Computed values

Formula, Space group, Case, Theory, Remark, Result, measured
orthorhombic CuSi, Immm, -, r2SCAN, without LO-TO splitting, highest zone-center phonon frequency 417 cm-1, -
orthorhombic TiIrPtCo, Pmmm, -, PET-OMat-S (machine-learned potential), -, bulk modulus 226 GPa, -
PtCoO2 delafossite, -, -, CHGNet 0.3.0 (machine-learned potential), -, volume 11 Å³/atom, -
YAgSSe, Cmm2, +0.75% uniaxial strain along [010], PBEsol, without LO-TO splitting, highest zone-center phonon frequency 301 cm-1, -
tetragonal Sr2TaO4, I4/mmm, at 2 GPa, HSE12, -, lowest optical phonon at the zone centre (negative if imaginary) 94.94 cm⁻¹, -
BaSrLa2Au4Sn4, C2/m, -, PBEsol, -, formation energy -0.8 eV/atom, -
monoclinic ordered Sr0.5Ca0.5S2, P2/c, -, PBEsol, -, formation energy -1.4 eV/atom, -
monoclinic Tl2PdHgI6, C2/m, -, r2SCAN, -, mean electron effective mass 1.13 m_e, -
TiPtAl, P63/mmc, +2.4% uniaxial strain along [11-20], HSE06, -, "density of states within about 0.2 eV of the Fermi level 0.487 states/eV per atom; energy relative to the unstrained cell 6.768 meV/atom; uniaxial stress, positive in tension 5.638 GPa", -
double perovskite NaLa2TaO6, -, -0.8% biaxial strain in the (010) plane, r2SCAN+SOC, -, "energy relative to the unstrained cell 0.993 meV/atom; mean in-plane stress, positive in tension -1.452 GPa", -
NbRh3, Pm-3m, -, LDA, -, density of states within about 0.2 eV of the Fermi level 0.549 states/eV per atom; mean Fermi velocity 5.395 10⁵ m/s, -
GaBNP, P3m1, "-4.5% biaxial strain in the (10-10) plane, other dimensions held", r2SCAN, -, "energy relative to the unstrained cell 77.57 meV/atom; mean in-plane stress, positive in tension -25.55 GPa", -
Na3InI5Cl, P1, -, r2SCAN, -, static dielectric constant 9, -
tetragonal CoPt7, I4/mmm, -, PBEsol, without LO-TO splitting, highest zone-center phonon frequency 206 cm-1, -
rhombohedral NaGdSe2, R-3m, -, mBEEF, -, largest spin moment on one atom 6.846 μB, -
orthorhombic Mg2InRu3Ir3Sn3, Imm2, -, SevenNet-l3i5 (machine-learned potential), -, shear modulus (Hill average) 26.24 GPa; Young's modulus (Hill average) 74.14 GPa; highest zone-centre vibration of the computed cell 243.2 cm⁻¹; energy of mixing from MgRuIrSn and InRuIrSn in the F-43m structure -6.805 meV/atom; Poisson's ratio (Hill average) 0.413; longitudinal speed of sound in a polycrystal 3.873 km/s, -
orthorhombic Na2AgBi, Cmcm, -, AM05, -, theoretical band gap 0.4 eV, -
monoclinic Nb2Mo2CN3, P2/m, -, AM05, -, density of states within about 0.2 eV of the Fermi level 0.279 states/eV per atom, -
orthorhombic TiIr2, Cmmm, -, PBEsol, -, bulk modulus 293 GPa, -
orthorhombic BaZn2SiGe, Imm2, -, r2SCAN, -, phonon-limited resistivity at 300 K 41 μΩ cm, -
delafossite PdCoO2, R-3m, at 2.5 GPa, r2SCAN+rVV10, doubtful, Drude plasma energy (along c) 0.248 eV, "PdCoO2 (R-3m): plasma energy = 0.285 eV (along c, at room temperature, from a fit to reflectance spectra, on a single crystal)"
tetragonal MoCr8, I4/mmm, -, r2SCAN, -, lattice constant a 8.614 Å; lattice constant c 2.876 Å; density 7.969 g/cm³; mean distance to the nearest neighbour 2.436 Å, -
Cs3NaMoWO8, P3m1, "+1% biaxial strain in the (0001) plane, other dimensions held", vdW-DF3-opt1, -, "energy relative to the unstrained cell 0.450 meV/atom; mean in-plane stress, positive in tension 0.689 GPa", -
Ca2ZnN2, C2/m, -, PBEsol, -, formation energy -0.7 eV/atom, "Ca2ZnN2 (I4/mmm): formation enthalpy = -379 kJ/mol, or -0.785 eV/atom (298 K, calorimetry)"
Sn2PtSe6, P-3m1, -, rev-vdW-DF2, -, lowest optical phonon at the zone centre (negative if imaginary) 18.88 cm⁻¹, -
tetragonal TiMoSb, I4mm, -, PBEsol, -, "resistivity times mean free path, ρλ (mean over directions) 9.665 10⁻¹⁶ Ω m²; resistivity times mean free path, ρλ (in the basal plane) 13.43 10⁻¹⁶ Ω m²; resistivity times mean free path, ρλ (along c) 6.191 10⁻¹⁶ Ω m²; Poisson's ratio (Hill average) 0.304; longitudinal speed of sound in a polycrystal 5.581 km/s; transverse speed of sound in a polycrystal 2.960 km/s", -
LaNi3Cu2, P6/mmm, -1.2% biaxial strain in the (0001) plane, HSE06, -, theoretical band gap 0.0 eV, "unstrained LaNi3Cu2 (Haucke compound, P6/mmm): band gap = 0 eV (a metal, no gap)"
Sb2O5, Fdd2, +1% biaxial strain in the (001) plane, PBEsol, without LO-TO splitting, highest zone-center phonon frequency 830 cm-1, -
BaCdCuAs2, I-4m2, -, PET-OMAD-S (machine-learned potential), -, elastic constant C44 21.54 GPa; Poisson's ratio (Hill average) 0.319; longitudinal speed of sound in a polycrystal 3.573 km/s; transverse speed of sound in a polycrystal 1.842 km/s; elastic Debye temperature 217.2 K, -
tetragonal Ba2Ag, I4/mcm, -, PET-OMat-S (machine-learned potential), -, shear modulus (Hill average) 7.14 GPa; Young's modulus (Hill average) 18.08 GPa; elastic constant C11 25.91 GPa; elastic constant C12 9.48 GPa; elastic constant C13 5.37 GPa; elastic constant C33 24.25 GPa, -
monoclinic TiNbC, Cm, -, HSE06, -, density of states within about 0.4 eV of the Fermi level 0.491 states/eV per atom, -
monoclinic Zr3S3SeTe2, Cm, -, HSE06+D3(BJ), -, theoretical band gap 0.8 eV, -